## PtNi3S6 (space group R3)
HSE06 results
calculated band gap: 0.00 eV

## HfZrO4 (space group P-421m), on the lattice of HfTiO4
HSE06 results
calculated band gap: 5.71 eV

## cubic Cd2LaY (space group Fm-3m)
HSE06 results
calculated band gap: 0.00 eV

## wurtzite GaN (space group P63mc), +1.5% shear strain between [0001] and [1-100]
M06-SX results
calculated band gap: 3.55 eV
observed: unstrained GaN (wurtzite, P63mc): band gap 3.51 eV (2 K)

## monoclinic AlBiBrS4Sb (space group Cm)
HSE06+D3(BJ) results
calculated band gap: 2.17 eV

## tetragonal Al3IrRh2 (space group P4/mmm)
HSE06 results
calculated band gap: 0.00 eV

## Al2TeS4 (space group C2/m), on the lattice of Ga2TeS4
rev-vdW-DF2 results
calculated band gap: 1.53 eV

## trigonal BaLaNi2P2 (space group P-3m1)
TPSS results
calculated band gap: 0.00 eV

## orthorhombic InN2Sc (space group Pmmn), pressure: 4 GPa
HSE06 results
calculated band gap: 2.97 eV

## α-Bi2O5Se, -1.6% biaxial strain parallel to (100)
RS-DDH results
calculated band gap: 4.49 eV

## trigonal Al3BiIn3P5 (space group P3m1)
r2SCAN results
calculated band gap: 0.00 eV

## tetragonal BaBiCaF (space group P4/nmm)
HSE06 results
calculated band gap: 1.53 eV

## tetragonal Cs2H4Mg (space group I4/mmm), -1.2% biaxial strain parallel to (100)
LDA (VWN) results
calculated band gap: 2.67 eV

## trigonal CdSe2Sn2Te (space group P3m1), +1.5% biaxial strain parallel to (0001)
rev-vdW-DF2 results
calculated band gap: 0.00 eV

## trigonal Cu2GaO4Sc (space group P-3m1), pressure: 4 GPa
r2SCAN results
calculated band gap: 1.50 eV

## cubic CoFeSiTa (space group F-43m)
TM results
calculated band gap: 0.00 eV

## rhombohedral F3Li3MoO3 (space group R3), pressure: 6 GPa
HSE06 results
calculated band gap: 5.70 eV

## MoN2F4 (space group P-1), +1.6% uniaxial strain along [100]
rMS-RPBEl results
calculated band gap: 0.42 eV

## orthorhombic Ag2AlTi (space group Cmcm)
HSE06 results
calculated band gap: 0.00 eV

## monoclinic Al2Cs2SSe3 (space group Pm)
HSE06 results
calculated band gap: 3.80 eV

## Hg2Zn3S5 (space group R3m), +2% uniaxial strain along [11-20]
mBJ results
calculated band gap: 1.75 eV

## orthorhombic Ti5W (space group Cmmm)
HSE06 results
calculated band gap: 0.00 eV

## LaY3In4O12 (space group Pm)
HSE06 results
calculated band gap: 4.28 eV

## monoclinic Se3Te2Zn5 (space group C2/m), with the lattice vectors of Sn5Se3Te2
HSEsol results
calculated band gap: 1.19 eV